compound; space group; case; expt.; functional; result
CuNb₃Os₂Sn₃; Cc; -; -; r²SCAN; "density 10.13 g/cm³; energy above competing phases -4 meV/atom; cohesive energy 5.64 eV/atom"
AsB₄P₃; P3m1; -; -; r²SCAN; volume 12.2 Å³/atom
CsPt2Zn2; I4/mmm; (001) surface; -; r2SCAN+rVV10; surface energy 0.59 J/m2
BeS₂Zn; P4̄m2; -; -; DD-RSH-CAM with spin-orbit coupling; calculated band gap 4.69 eV
beta-USi2; P6/mmm; -; -; PBE; calculated band gap 0.00 eV
AcCuSi; P6̄m2; -; -; r²SCAN; "density 7.60 g/cm³; energy above competing phases 8 meV/atom; cohesive energy 4.62 eV/atom; states at Fermi level 0.44 per eV per atom"
N₃ScW; R3̄; -; -; r²SCAN; "density 7.72 g/cm³; energy above competing phases 60 meV/atom; cohesive energy 6.36 eV/atom"
S₄Sn₃Sr; R3; -; -; r²SCAN; net magnetic moment 0.00 μB/atom
CmAl₄; Imma; -; -; r²SCAN; "density 6.19 g/cm³; energy above competing phases 1 meV/atom; cohesive energy 3.96 eV/atom; states at Fermi level 0.21 per eV per atom"
CsAu4Sn5; P-6m2; -; -; PBE; net magnetic moment 0.00 μB/atom
F₆ScTl; R3̄; -; -; optB86b-vdW; volume 14.9 Å³/atom
Sn in Al28Ga20N48 at +1% strain; -; -; -; VASP (PBEsol, Makov-Payne); "(+/−) depth -0.228 eV; correlation energy U 0.546 eV; optical ionisation energy 0.982 eV"
Cs₄F₇Li₃; P321; -; -; DD-r2SCANH with spin-orbit coupling; calculated band gap 10.05 eV
2H-tungsten(IV) sulfide; -; -; smallest direct gap 1.98 eV (300 K, A exciton transition energy, exciton binding not added); HSE06; calculated least direct gap 2.24 eV
InMgNi₄Tm₂(001) slab; Pmm2; -; -; learned potential, on a structure that it relaxed and DFT didn't; "adsorption energy of H by a learned potential, on a structure that it relaxed and DFT didn't -0.67 eV; adsorption energy of N by a learned potential, on a structure that it relaxed and DFT didn't -1.43 eV; adsorption energy of H less that of N by a learned potential, on a structure that it relaxed and DFT didn't 0.76 eV"
B2 YAu; Pm-3m; (110) surface; -; PBE; surface energy 0.96 J/m2
Al2O3: α-Al2O3 with 1 C and 1 H added, and 1 Al and 2 O removed, in charge state +2, structure 6e2123; -; -; -; r²SCAN; energy from the start -1.63 eV
Al₄NiY; Cmcm; -; formation enthalpy -327 kJ/mol (high-temperature direct synthesis calorimetry); r²SCAN; formation energy -0.58 eV/atom
AlGaO₃; R3c; -; -; r²SCAN; change of the gap with temperature near 300 K at a fixed lattice, with r2SCAN's phonons -0.531 meV/K
Zn4Te3Se; P-43m; -; -; HSE06; calculated least direct gap 2.08 eV
Pd₂ScY; Fm3̄m; -; -; r²SCAN; volume 19.7 Å³/atom
BeH₄K₂; P2₁/m; -; -; r2SCAN+rVV10; net magnetic moment 0.00 μB/atom
AlPt(010) slab; Cmcm; -; -; PBE; work function 4.73 eV
TlBi2ReO8; C2/m; (001) surface; -; r²SCAN; "semilocal ionisation energy 7.85 eV; semilocal electron affinity 5.39 eV"